Simulation summary

[optB88-vdW] sodium magnesium fluoride (Pnma): bulk modulus B0 = 73 GPa; vs experiment: bulk modulus 75.7 GPa (perovskite, 298 K, adiabatic, Voigt-Reuss-Hill average)
[vdW-DF3-opt2] CeCo3B2 (P6/mmm): longitudinal sound speed = 6.70 km/s, transverse sound velocity vt = 3.68 km/s, characteristic Debye temperature Θ = 551 K; vs experiment: Debye temperature 505 K (calorimetric, T^3 term of low-temperature specific heat)